DFT results

- HfCo2Si2 (I4/mmm, #139): MACE-MPA-0 (machine-learned potential) (remark: without LO-TO splitting) highest Γ-point phonon frequency 484 cm⁻¹
- KMg4Sb3 (R-3m), +3% biaxial strain in the (0001) plane: MACE-MPA-0+D3(BJ) (machine-learned potential) (remark: without LO-TO splitting) highest Γ-point phonon frequency 287 cm⁻¹
- beryllium telluride (F-43m, #216), +1% strain applied along the [001] axis: r²SCAN (remark: without LO-TO splitting) highest Γ-point phonon frequency 453 cm⁻¹; vs expt.: BeTe (F-43m): highest zone-centre phonon = 461 cm⁻¹ (film, Raman scattering)
- PtSnTiSe6 (P3m1, #156), +3.6% (0001) biaxial strain: r²SCAN+D3(BJ) (remark: without LO-TO splitting) highest Γ-point phonon frequency 254 cm⁻¹
- In2Cu2SeSTe2 (C2, #5): PBEsol (remark: without LO-TO splitting) highest Γ-point phonon frequency 287 cm⁻¹
- InPdRuMg (F-43m, #216): AM05 (remark: without LO-TO splitting) highest Γ-point phonon frequency 283 cm⁻¹
- thortveitite (scandium pyrosilicate) (C2/m, #12), +0.5% strain applied along the [001] axis: PBEsol (remark: without LO-TO splitting) highest Γ-point phonon frequency 1127 cm⁻¹
- zinc-blende beryllium monosulfide (F-43m, #216), under 4.5 GPa pressure: PBEsol (remark: without LO-TO splitting) highest Γ-point phonon frequency 613 cm⁻¹
- chalcopyrite CuGaSe2 (I-42d): r²SCAN (remark: without LO-TO splitting) highest Γ-point phonon frequency 245 cm⁻¹; vs expt.: highest zone-centre phonon = 273 cm⁻¹ (chalcopyrite, single crystal, E mode, Raman)
- ZnHg3CdS5 (R3m, #160), under 1.5 GPa pressure: Stillinger-Weber (force field) (remark: without LO-TO splitting) highest Γ-point phonon frequency 458 cm⁻¹
- Al2Co2Ti (I4/mmm, #139), under 6 GPa pressure: PBEsol (remark: without LO-TO splitting) highest Γ-point phonon frequency 350 cm⁻¹
- Bi3Al3Cd2ZnSe3 (Cm, #8), keeping the ZnCd2Al3Bi3Te3 lattice: PBEsol (remark: without LO-TO splitting) highest Γ-point phonon frequency 294 cm⁻¹
- SnIn3Ca2 (Cm, #8): PBEsol (remark: without LO-TO splitting) highest Γ-point phonon frequency 175 cm⁻¹
- Zn2Pt2LaMg (P-3m1, #164): PBEsol (remark: without LO-TO splitting) highest Γ-point phonon frequency 250 cm⁻¹
- PtNi3 (R-3m), +1.5% shear strain between [1-100] and [0001]: PET-OMat-S (machine-learned potential) (remark: without LO-TO splitting) highest Γ-point phonon frequency 281 cm⁻¹
- InHf2N (R-3m, #166): PBEsol (remark: without LO-TO splitting) highest Γ-point phonon frequency 542 cm⁻¹
- SrGeBr6 (Fm-3m, #225): r²SCAN (remark: without LO-TO splitting) highest Γ-point phonon frequency 202 cm⁻¹
- Ga2O3 (Pbcn), +1% biaxial strain in the (010) plane: r²SCAN (remark: without LO-TO splitting) highest Γ-point phonon frequency 718 cm⁻¹; vs expt.: unstrained Ga2O3 (beta (monoclinic), C2/m): highest zone-centre phonon = 766.2 cm⁻¹ (single crystal, Raman spectroscopy)
- CoYC2 (Amm2, #38): r²SCAN (remark: without LO-TO splitting) highest Γ-point phonon frequency 1330 cm⁻¹
- In3AlS6 (Cm), +2.4% shear strain between [100] and [010]: CHGNet 0.3.0+D3(BJ) (machine-learned potential) (remark: without LO-TO splitting) highest Γ-point phonon frequency 481 cm⁻¹
- zinc-blende InP (F-43m): r²SCAN (remark: without LO-TO splitting) highest Γ-point phonon frequency 295 cm⁻¹; vs expt.: highest zone-centre phonon = 308.2 cm⁻¹ (zincblende, 4.2 K, quoted from earlier work)
- Al4GaAs2N3 (C2, #5): PBEsol (remark: without LO-TO splitting) highest Γ-point phonon frequency 633 cm⁻¹
- ZnMg2O3 (Cc, #9), under biaxial strain of +2.4% in the (001) plane, other dimensions fixed: r²SCAN (remark: without LO-TO splitting) highest Γ-point phonon frequency 527 cm⁻¹
- Ca2BaPAs (P4mm, #99), keeping the BaCa2PSb lattice: PET-MAD-S 1.6 (machine-learned potential) (remark: without LO-TO splitting) highest Γ-point phonon frequency 303 cm⁻¹
- Sc6Bi3TeSe2 (C2/m): PBEsol (remark: without LO-TO splitting) highest Γ-point phonon frequency 233 cm⁻¹
- cadmium metasilicate (Ibam, #72), keeping the ZnSiO3 lattice: r²SCAN (remark: without LO-TO splitting) highest Γ-point phonon frequency 1065 cm⁻¹
- NiCo4 (Immm, #71), +1.2% (100) biaxial strain: PET-OMat-S (machine-learned potential) (remark: without LO-TO splitting) highest Γ-point phonon frequency 232 cm⁻¹
- CaCs2Cl4 (I4/mmm, #139): r²SCAN (remark: without LO-TO splitting) highest Γ-point phonon frequency 281 cm⁻¹
- ordered Hg0.8Cd0.2S (R3m, #160): PET-MAD-S 1.6 (machine-learned potential) (remark: without LO-TO splitting) highest Γ-point phonon frequency 281 cm⁻¹
- PbZnF6 (R-3, #148), +2% strain applied along the [1-100] axis: MACE-MPA-0 (machine-learned potential) (remark: without LO-TO splitting) highest Γ-point phonon frequency 499 cm⁻¹
- SeTe2 (P1), -0.5% biaxial strain in the (001) plane: HSE06+D3 (remark: without LO-TO splitting) highest Γ-point phonon frequency 196 cm⁻¹
- TiAgCuFr2Se4 (C222, #21), keeping the Fr2CuAgTiTe4 lattice: PET-MAD-S 1.6+D3(BJ) (machine-learned potential) (remark: without LO-TO splitting) highest Γ-point phonon frequency 296 cm⁻¹